First-principles data

DFT-r2SCAN predicts that Rh2O3(II)-type Fe₂O₃ has a largest spin moment on one atom of 4.177 μB. Experiment gives Fe2O3 (α, corundum, R-3c) an ordered moment of 5 μB (for Fe). DFT-PBEsol gives monoclinic In₂F₃ (space group C2/m) (+1.5% biaxial strain in the (001) plane, other dimensions held) an energy relative to the unstrained cell of 1.279 meV/atom and a mean in-plane stress, positive in tension of 1.273 GPa. DFT-PBEsol gives tetragonal Ir₆CrHf (space group P4/mmm) an elastic constant C11 of 597.0 GPa, an elastic constant C12 of 137.3 GPa, an elastic constant C13 of 235.8 GPa, an elastic constant C33 of 514.4 GPa, an elastic constant C44 of 258.4 GPa and a Poisson's ratio (Hill average) of 0.246. PET-OMat-S (machine-learned potential) gives tetragonal Pd₂RuV (space group P4/mmm) an elastic constant C44 of 137.7 GPa, a Poisson's ratio (Hill average) of 0.276, a longitudinal speed of sound in a polycrystal of 5.834 km/s, a transverse speed of sound in a polycrystal of 3.244 km/s and an elastic Debye temperature of 443.8 K. DFT-HSE06 predicts that orthorhombic Ag₅Ti (space group Cmmm) (on the lattice of MnAg5) has a net magnetic moment of 0.3 μB per atom. MS-B86bl predicts that Si7C (space group Pm) (+3% biaxial strain in the (100) plane) has a density of states within about 0.2 eV of the Fermi level of 0.044 states/eV per atom. DFT-r2SCAN gives orthorhombic BiWTi₂Zr₄ (space group Amm2) a density of 8.508 g/cm³, a mean distance to the nearest neighbour of 2.884 Å, a lattice constant a of 4.702 Å, a lattice constant b of 7.174 Å, a lattice constant c of 9.876 Å and a mean distance from the W site to its 14 nearest neighbours of 3.216 Å. PET-OMat-S (machine-learned potential) gives WCrSi3C5 (space group P3m1) a lowest optical phonon at the zone centre (negative if imaginary) of 74.70 cm⁻¹. PBE0 predicts that tetragonal SnCdPb₂S₄ (space group P4mm) (+1% biaxial strain in the (001) plane) has a calculated band gap of 1.1 eV. vdW-DF predicts that tetragonal Hg₄PbS₅ (space group I4/mmm) has a volume of 24 Å³ per atom. v2-sregTM gives monoclinic Ta₂Te₃ (space group C2/m) a calculated band gap of 0.0 eV. mBEEF predicts that tetragonal TiSn₂O₄ (space group P4₂/mbc) (-1.5% uniaxial strain along [110]) has a mean electron effective mass of 1.40 electron masses. DFT-r2SCAN predicts that monoclinic Au₃Ag₂MgCa (space group C2) has a bulk modulus of 89 GPa. optB88-vdW gives trigonal ScZnCuO₃ (space group P3m1) (remark: doubtful: the gap is so narrow that the bands may be inverted) a mean electron effective mass of 0.26 electron masses. PET-MAD-S 1.6 (machine-learned potential) predicts that CsCl-type FeSi (+1% biaxial strain in the (111) plane) has a volume of 10 Å³ per atom. DFT-r2SCAN predicts that rhombohedral SnCd₄S₅ (space group R3̄m) has a density of 5.720 g/cm³, a mean distance to the nearest neighbour of 2.751 Å, a lattice constant a of 3.913 Å, a lattice constant c of 47.86 Å and a mean distance from the Cd site to its 6 nearest neighbours of 2.742 Å. DFT-PBEsol gives cubic Mg₄SiGeO₈ (space group F4̄3m) (-0.75% biaxial strain in the (001) plane) an energy relative to the unstrained cell of 1.291 meV/atom and a mean in-plane stress, positive in tension of -2.555 GPa. DFT-HSE06 predicts that tetragonal Ag₈Ta (space group I4/mmm) (+0.8% biaxial strain in the (001) plane) has a density of states within about 0.2 eV of the Fermi level of 0.508 states/eV per atom. DFT-HSE06 predicts that MoAu7 (space group P-6m2) has a bulk modulus of 163 GPa. DFT-PBEsol gives orthorhombic PtCs₂Te₂ (space group Immm) a density of 6.434 g/cm³, a mean distance to the nearest neighbour of 3.089 Å, a lattice constant a of 4.037 Å, a lattice constant b of 8.214 Å, a lattice constant c of 11.15 Å and a mean distance from the Pt site to its 4 nearest neighbours of 2.644 Å. MS0 predicts that NbTiMoS6 (space group P3m1) (remark: doubtful: it includes the strain energy of another functional's geometry) has a formation energy of -1.0 eV per atom. DFT-HSE06 gives tetragonal VZnCu₂S₄ (space group I4̄) (on the lattice of Cu2ZnSnS4) a largest spin moment on one atom of 1.229 μB. B1WC predicts that rhombohedral ZnBa₃Se₄ (space group R3̄c) (+1.6% uniaxial strain along [0001]) has a calculated band gap of 2.7 eV. B3PW91 gives monoclinic C₄H₉N₅ (space group C2/c) (-0.5% biaxial strain in the (001) plane) a calculated smallest direct gap of 7.296 eV. DFT-HSE06 predicts that monoclinic AgScCa₂S₄ (space group P2/m) has a calculated smallest direct gap of 1.941 eV. PET-OMat-S (machine-learned potential) gives orthorhombic InAuPd (space group Imma) a lowest optical phonon at the zone centre (negative if imaginary) of 27.51 cm⁻¹. MACE-MPA-0 (machine-learned potential) gives orthorhombic PdRuHf₂P₂ (space group Ama2) a bulk modulus of 154 GPa. DFT-PBEsol predicts that LaMnGe (space group P4/nmm) has a lattice constant a of 4.065 Å, a lattice constant c of 7.411 Å, a density of 7.227 g/cm³, a mean distance to the nearest neighbour of 2.660 Å, a shortest distance from Mn to its first shell of neighbours of 2.468 Å and a longest distance from Mn to its first shell of neighbours of 2.468 Å. Measurements on LaMnGe (P4/nmm) find a = 4.254 Å. DFT-HSE06 predicts that cubic HgCaKSb (space group P4̄3m) (remark: doubtful: it includes the strain energy of another functional's geometry) has a formation energy of -0.7 eV per atom. DFT-PBEsol predicts that monoclinic NbTiSe₄ (space group C2/m) has a formation energy of -0.8 eV per atom. HSE06+D3(BJ) gives monoclinic C₆H₇NO₃ (space group P2₁/m) (at 6 GPa) a mean electron effective mass of 2.40 electron masses. DFT-r2SCAN predicts that NiPbCl6 (space group R-3) has a formation energy of -0.8 eV per atom.